{"formula": "InGa4AsSb4", "sg": "#160", "xc": "PBEsol", "ΔEf [eV atom⁻¹]": -0.11}
{"formula": "ScNiGa", "sg": "P63/mmc", "xc": "SG4", "near-Fermi-level density of states (DOS, window half-width ≈ 0.2 eV) [states/eV per atom]": 0.502}
{"formula": "V2CGa", "sg": "#166", "xc": "r2SCAN", "ΔEf [eV atom⁻¹]": -0.54}
{"formula": "ilmenite-type MnSnO3", "sg": "R-3", "xc": "r2SCAN", "remark": "not the ground state; without LO-TO splitting", "highest-frequency Γ mode without LO–TO splitting [cm-1]": 609}
{"formula": "ScNi2Al", "sg": "P63/mmc", "xc": "PBEsol", "C33 [GPa]": 181.0, "C44 [GPa]": 46.31, "Poisson's ratio from the Hill-averaged bulk and shear moduli": 0.338, "vL (polycrystal) [km s⁻¹]": 5.912, "transverse elastic wave velocity in the polycrystal [km s⁻¹]": 2.922, "Debye temperature ΘD from the average sound velocity [K]": 403.9}
{"formula": "LaAgPb", "sg": "#186", "xc": "HSE06", "near-Fermi-level density of states (DOS, window half-width ≈ 0.2 eV) [states/eV per atom]": 0.128}
{"formula": "FrAu3Se2", "sg": "#12", "xc": "PBEsol", "a-axis length [angstrom]": 10.82, "b-axis lattice constant [angstrom]": 6.247, "unit-cell edge length c [angstrom]": 5.379, "density ρ [g/cm³]": 8.879, "average distance from each atom to its closest neighbor [angstrom]": 2.660, "mean separation ⟨d⟩ between selenium and its 3 closest neighbors [angstrom]": 2.442}
{"formula": "CuSiSO2", "sg": "#26", "case": "pressure: 2 GPa", "xc": "r2SCAN+rVV10", "near-Fermi-level density of states (DOS, window half-width ≈ 0.2 eV) [states/eV per atom]": 0.294, "electron spin polarization in an energy window around EF [%]": -72.37}
{"formula": "ZrNbCr4", "sg": "#216", "xc": "MACE-MPA-0 (machine-learned potential)", "V/N [Å³/atom]": 14.7}
{"formula": "Nb2AuC", "sg": "#166", "case": "biaxially strained by +0.5% in the (10-10) plane", "xc": "MACE-MPA-0 (machine-learned potential)", "strain energy per atom [meV per atom]": 0.510, "mean in-plane normal stress in the tension-positive convention [GPa]": 1.069}
{"formula": "B2 TiRu", "xc": "optB86b-vdW+SOC", "near-Fermi-level density of states (DOS, window half-width ≈ 0.2 eV) [states/eV per atom]": 0.272}
{"formula": "HF", "sg": "#36", "case": "pressure: 1 GPa", "xc": "HSE06+D3", "remark": "without LO-TO splitting", "highest-frequency Γ mode without LO–TO splitting [cm-1]": 3230}
{"formula": "MoTaW4", "sg": "#65", "xc": "optB86b-vdW", "V/N [Å³/atom]": 16.1}
{"formula": "InN", "case": "+3% axial strain in the [1-100] direction", "xc": "MS2", "V/N [Å³/atom]": 15.8, "experimental value": "unstrained InN (P63mc): volume 15.39 Å³/atom (diffraction)"}
{"formula": "Be2Zn2TeSe3", "sg": "#5", "xc": "r2SCAN", "ΔEf [eV atom⁻¹]": -0.77}
{"formula": "CaZrO3", "sg": "#167", "xc": "evGW@r2SCAN", "calculated VBM–CBM gap [eV]": 6.33}
{"formula": "YCuO2", "sg": "#12", "xc": "r2SCAN+D3(BJ)-ATM", "ε∞ (isotropic average)": 4.637, "mean long-wavelength refractive index": 2.153}
{"formula": "MoRuIrO6", "sg": "#156", "case": "biaxially strained by +1% in the (0001) plane", "xc": "PBEsol+U", "near-Fermi-level density of states (DOS, window half-width ≈ 0.2 eV) [states/eV per atom]": 0.252, "electron spin polarization in an energy window around EF [%]": 3.14, "largest local magnetic moment (spin contribution) [μ_B]": 1.886}
{"formula": "InAl3N4", "sg": "#156", "case": "+3% axial strain in the [0001] direction", "xc": "PBEsol", "remark": "without LO-TO splitting", "highest-frequency Γ mode without LO–TO splitting [cm-1]": 781}
{"formula": "Cd3Hg3S4Se2", "sg": "#156", "xc": "vdW-DF3-opt2", "V/N [Å³/atom]": 26.8}
{"formula": "Na2ThAs2", "sg": "#164", "xc": "vdW-DF-cx", "conduction-band effective mass [mₑ]": 0.54}
{"formula": "MgPdZn2", "sg": "I4/mmm", "xc": "HSE06", "near-Fermi-level density of states (DOS, window half-width ≈ 0.2 eV) [states/eV per atom]": 0.184, "Fermi velocity averaged over the Fermi surface [10⁵ m/s]": 11.81, "polycrystalline shear modulus in the Voigt-Reuss-Hill approximation [GPa]": 38.78, "Young's modulus (Voigt–Reuss–Hill average) [GPa]": 102.4, "C11 [GPa]": 119.0, "C12 [GPa]": 105.9}
{"formula": "ZrSb2", "sg": "#129", "xc": "PBEsol", "calculated VBM–CBM gap [eV]": 0.00}
{"formula": "AlNi4Sb", "sg": "#216", "xc": "PBEsol", "vL (polycrystal) [km s⁻¹]": 5.347, "transverse elastic wave velocity in the polycrystal [km s⁻¹]": 2.522, "Debye temperature ΘD from the average sound velocity [K]": 362.1}
{"formula": "KPtF6", "sg": "#148", "xc": "PBEsol", "V/N [Å³/atom]": 14.9}
{"formula": "HgSnBiAs", "sg": "#24", "xc": "OFR2", "calculated VBM–CBM gap [eV]": 0.00}
{"formula": "CsLiMnTe2", "sg": "I-4m2", "case": "+1.6% biaxial strain in the (001) plane, other dimensions held", "xc": "PBEsol", "remark": "not the ground state; without LO-TO splitting", "highest-frequency Γ mode without LO–TO splitting [cm-1]": 314}
{"formula": "fluorite-type PtAl2", "case": "-3.6% axial strain in the [001] direction", "xc": "r2SCAN", "near-Fermi-level density of states (DOS, window half-width ≈ 0.2 eV) [states/eV per atom]": 0.375, "Fermi velocity averaged over the Fermi surface [10⁵ m/s]": 10.26, "strain energy per atom [meV per atom]": 7.422, "σ (uniaxial, tension positive) [GPa]": -4.012}
{"formula": "InGaB2N4", "sg": "#121", "xc": "PBEsol", "transverse elastic wave velocity in the polycrystal [km s⁻¹]": 4.846, "Debye temperature ΘD from the average sound velocity [K]": 766.8}
{"formula": "Co3CuAl2", "sg": "#99", "case": "biaxially strained by +1.5% in the (001) plane", "xc": "MACE-MPA-0 (machine-learned potential)", "remark": "without LO-TO splitting", "highest-frequency Γ mode without LO–TO splitting [cm-1]": 293}
{"formula": "Hf2V3Ni", "sg": "#166", "case": "lattice fixed to that of Ta2V3Ni", "xc": "r2SCAN", "near-Fermi-level density of states (DOS, window half-width ≈ 0.2 eV) [states/eV per atom]": 0.845}
{"formula": "Ca2LaTaO6", "sg": "R-3", "xc": "GAM", "V/N [Å³/atom]": 14.9}